HSE12 run on Ti2Au2CuZnAl2 [#115] finished: D(E) averaged from about 0.2 eV below to about 0.2 eV above EF = 0.335 states/eV per atom
r2SCAN+SOC run on Cu2TlBSe4 [#82] finished: formation energy per atom = -0.21 eV/atom
DFT (r2SCAN) run on rutile TiO2, external pressure of 2.5 GPa finished: cell length a = 4.577 angstrom, unit-cell parameter c = 2.948 angstrom, D_calc = 4.295 g cm⁻³, mean NN distance = 1.944 angstrom, average of the 6 shortest interatomic distances from the Ti site = 1.952 angstrom; vs measured: TiO2 (P42/mnm) at ambient pressure: a = 4.59, c = 2.96 Å (powder, X-ray diffraction); TiO2 (rutile, P42/mnm) at ambient pressure: density = 4.23 g/cm³
r2SCAN+D3(BJ) run on BiY3Se6 [#6] (remark: doubtful) finished: directionally averaged hole effective mass (harmonic mean) = 1.078 m_0